Calculations on the (100) surface of Nb2W2Mo3 (C2/m) (9.9 Å film) with HSE yield an electron work function of 3.93 eV.
With r²SCAN+rVV10, we obtain for the (010) facet of orthorhombic Hf-Co-Pd compound Hf6CoPd2 (Amm2) (slab thickness = 20.6 Å) an electron work function of 4.34 eV.
With MACE-MPA-0 (machine-learned potential), we obtain for the (110) facet of tetragonal HfTi2C3 (hafnium titanium carbide) (I4/mmm) (slab thickness = 13.3 Å) a surface energy γ of 2.00 J/m2.
Calculations on monoclinic Hf5FeSb2 (hafnium iron antimonide) (C2/c) with r²SCAN yield a density of electronic states g(E) within roughly 0.4 eV on either side of the Fermi level of 0.878 states/eV per atom.
With r²SCAN, we obtain for the (11-20) facet of rhombohedral Ta3TiC4 (tantalum titanium carbide) (R-3m) (slab thickness = 7.8 Å) an avg. NN distance rNN of 2.121 Å, a height difference between the highest and lowest nuclei in the film of 6.314 Å and a shortest interatomic distance of 2.053 Å.
Calculations on tetragonal Ti-Ru-Cu compound Ti5Ru4Cu (P4/m) with r²SCAN yield a density of electronic states g(E) within roughly 0.2 eV on either side of the Fermi level of 0.659 states/eV per atom.
With LDA, we obtain for rhombohedral Ti2NAs (R3m) (remark: doubtful: it includes the strain energy of another functional's geometry) an enthalpy of formation of -1.58 eV atom⁻¹.
Calculations on LaCoC (P21/c) with HSE (remark: doubtful) yield a computed bandgap energy of 0.29 eV.
With r²SCAN+D3(BJ), we obtain for orthorhombic BaSr3O8 (barium strontium oxide) (Immm) (remark: doubtful: the cell and its end members may not have kept one structure) a mixing enthalpy with respect to I4/mmm BaO2 and I4/mmm SrO2 of 18.08 meV per atom.
Calculations on the (100) surface of Cd3Zn2Se2Te3 (Imm2) (4.3 Å film) with optB88-vdW (remark: doubtful: it includes the strain energy of another functional's geometry) yield a surface energy γ of 0.32 J/m2.
With r²SCAN, we obtain for a substitutional Hf impurity at the W site in tetragonal Nb-W-Cr compound NbWCr2 (P4/mmm) (substituted fraction x = 1/8) a density of electronic states g(E) within roughly 0.4 eV on either side of the Fermi level of 0.707 states/eV per atom.
Calculations on CoNi2B (P1) with HSE yield a magnetic moment per atom of 0.69 μ_B/atom.
With LDA, we obtain for a two-dimensional crystal of monoclinic MnAsS4 (C2/m) (layer count 2) a magnetic moment per atom of 0.33 μ_B/atom.
Calculations on a neutral He interstitial in orthorhombic Ti-Ta-W compound TiTaW14 (Cmmm) (cell size N_atoms = 32) with r²SCAN+SOC yield a density of electronic states g(E) within roughly 0.4 eV on either side of the Fermi level of 0.353 states/eV per atom.
With GGA-PBEsol, we obtain for the (110) facet of orthorhombic YGe3 (yttrium germanide) (Cmcm) (slab thickness = 7.8 Å) an electron work function of 3.24 eV.
With HSE06+D3(BJ), we obtain for a substitutional Sb impurity at the Se site (site 2 of 3) in trigonal HfPt2S3Se3 (P3m1) (substituted fraction x = 1/12) (remark: doubtful) a net spin magnetic moment per cell of 0.000 μB and a maximum spin magnetic moment on a single atom of 0.000 μB.
Calculations on a substitutional Ta impurity at the W site (next to 2 Mo, 1 Nb and 5 W) in monoclinic Nb-W-Mo compound NbW4Mo (C2/m) (substituted fraction x = 1/24) with HSE yield a substitution energy of -0.29 eV.
Calculations on the (110) surface of InSn3Se4 (P4/mmm) (8.9 Å film) with PET-OMat-S (machine-learned potential) yield a surface energy γ of 0.18 J/m2.
Calculations on hexagonal Rb2NaAs (rubidium sodium arsenide) (P63/mmc) with MACE-MPA-0 (machine-learned potential) yield a C44 of 8.30 GPa, a Poisson's ratio from the Hill-averaged bulk and shear moduli of 0.239, a longitudinal wave speed cL in a polycrystal of 2.658 km s⁻¹, a vt (polycrystal) of 1.557 km s⁻¹ and a Debye temperature (elastic) of 153.8 K.
Calculations on the (010) facet of monoclinic MgCd3S2Te2 (Cm) (slab thickness = 10.9 Å) with SCAN+rVV10 yield a valence band maximum below the vacuum level of 5.86 eV.
Calculations on the (110) facet of tetragonal Nb-Ru-Cu compound NbRuCu (I4mm) (slab thickness = 4.6 Å) with HISS yield a computed bandgap energy of 0.00 eV.
As measured, GdCuGa3 (I4mm) has a volume of 17.87 Å³/atom (293 K, diffraction). Calculations on tetragonal Gd-Cu-Ga compound GdCuGa3 (I4mm) with GGA-PBEsol yield a volume per atom of 17.5 Å^3/atom.
In experiments on PdAl (phase not stated), the formation enthalpy is -180 kJ/mol. With HSE, we obtain for cubic Pd-Al compound PdAl (P213) (remark: doubtful: it includes the strain energy of another functional's geometry) an enthalpy of formation of -1.09 eV atom⁻¹.
With GGA-PBEsol, we obtain for the (010) facet of monoclinic MgPb2SnSe4 (magnesium lead tin selenide) (C2/m) (slab thickness = 10.4 Å) a surface energy γ of 0.49 J/m2.